{"compound": "wurtzite lithium iodide", "experimental value": "LiI (NaCl structure, Fm-3m): density 4.061 g/cm³ (298 K, X-ray density, X-ray diffraction); LiI (P63mc): a = 4.514, c = 7.311 Å (film, X-ray diffraction)", "method": "DFT (PBEsol)", "volumetric mass density [g/cc]": 3.495, "avg. NN distance rNN [Å]": 2.743, "lattice parameter a [Å]": 4.496, "unit-cell parameter c [Å]": 7.265, "⟨d⟩ from the Li site to its 4 NNs [Å]": 2.744}
{"compound": "FeAg", "space_group": "P4/mmm", "method": "DFT (PBEsol)", "volumetric mass density [g/cc]": 9.574, "avg. NN distance rNN [Å]": 2.667, "average distance between Ag and its 12 nearest neighbours [Å]": 2.720, "average distance between Fe and its 12 nearest neighbours [Å]": 2.720}
{"compound": "Zr₂NbB₆", "space_group": "R-3m", "method": "DFT (PBEsol)", "volumetric mass density [g/cc]": 6.454, "avg. NN distance rNN [Å]": 2.029, "lattice parameter a [Å]": 5.427, "unit-cell parameter c [Å]": 10.30, "average distance between Zr and its 12 nearest neighbours [Å]": 2.494, "average distance between Nb and its 12 nearest neighbours [Å]": 2.491}
{"compound": "rock-salt InN", "space_group": "Fm-3m", "experimental value": "InN (P63mc): density 6.81 g/cm³ (298 K)", "method": "DFT (PBEsol)", "volumetric mass density [g/cc]": 8.523, "avg. NN distance rNN [Å]": 2.324, "lattice parameter a [Å]": 4.648, "average distance between In and its 6 nearest neighbours [Å]": 2.324}
{"compound": "LiRuIn₂", "space_group": "Fm-3m", "experimental value": "a = 6.439 Å (diffraction)", "method": "DFT (PBEsol)", "volumetric mass density [g/cc]": 8.447, "avg. NN distance rNN [Å]": 2.783, "lattice parameter a [Å]": 6.427, "⟨d⟩ from the In site to its 8 NNs [Å]": 2.783}
{"compound": "AgGaTe2", "space_group": "I-42d", "experimental value": "density 6.05 g/cm³ (chalcopyrite, X-ray), a = 6.301, c = 11.96 Å (chalcopyrite, 298 K)", "method": "DFT (PBEsol)", "volumetric mass density [g/cc]": 6.025, "avg. NN distance rNN [Å]": 2.663, "lattice parameter a [Å]": 6.270, "unit-cell parameter c [Å]": 12.14, "⟨d⟩ from the Ga site to its 4 NNs [Å]": 2.638}
{"compound": "double perovskite barium zinc tungstate", "experimental value": "a = 8.116 Å", "method": "DFT (PBEsol)", "volumetric mass density [g/cc]": 7.776, "avg. NN distance rNN [Å]": 2.135, "lattice parameter a [Å]": 8.090, "⟨d⟩ from the Zn site to its 6 NNs [Å]": 2.115}
{"compound": "CaAl2Si2-type BaCd₂As₂", "experimental value": "a = 4.492, c = 7.689 Å (powder X-ray diffraction)", "method": "DFT (PBEsol)", "volumetric mass density [g/cc]": 6.365, "avg. NN distance rNN [Å]": 2.838, "lattice parameter a [Å]": 4.503, "unit-cell parameter c [Å]": 7.605, "⟨d⟩ from the Cd site to its 4 NNs [Å]": 2.749}
{"compound": "Hg (mercury)", "space_group": "P6/mmm", "experimental value": "Hg (solid, R-3m): density 14.193 g/cm³ (solid at melting point)", "method": "DFT (PBEsol)", "volumetric mass density [g/cc]": 13.72, "avg. NN distance rNN [Å]": 3.038, "lattice parameter a [Å]": 5.224, "unit-cell parameter c [Å]": 3.081, "average Hg-site bond length (first coordination sphere) [Å]": 3.274}
{"compound": "TlLuS2", "space_group": "R-3m", "experimental value": "a = 3.98, c = 22.59 Å (alpha-NaFeO2 type)", "method": "DFT (PBEsol)", "volumetric mass density [g/cc]": 7.661, "avg. NN distance rNN [Å]": 2.795, "lattice parameter a [Å]": 3.875, "unit-cell parameter c [Å]": 22.18, "⟨d⟩ from the Lu site to its 6 NNs [Å]": 2.674}
{"compound": "CsCl-type titanium aluminide", "experimental value": "TiAl (γ, P4/mmm): density 3.7 g/cm³", "method": "DFT (PBEsol)", "volumetric mass density [g/cc]": 3.953, "avg. NN distance rNN [Å]": 2.733, "lattice parameter a [Å]": 3.156, "⟨d⟩ from the Ti site to its 8 NNs [Å]": 2.733}
{"compound": "CaCAs2", "space_group": "R-3m", "method": "DFT (PBEsol)", "volumetric mass density [g/cc]": 2.859, "avg. NN distance rNN [Å]": 2.079, "lattice parameter a [Å]": 4.767, "unit-cell parameter c [Å]": 17.88, "average As-site bond length (first coordination sphere) [Å]": 1.770}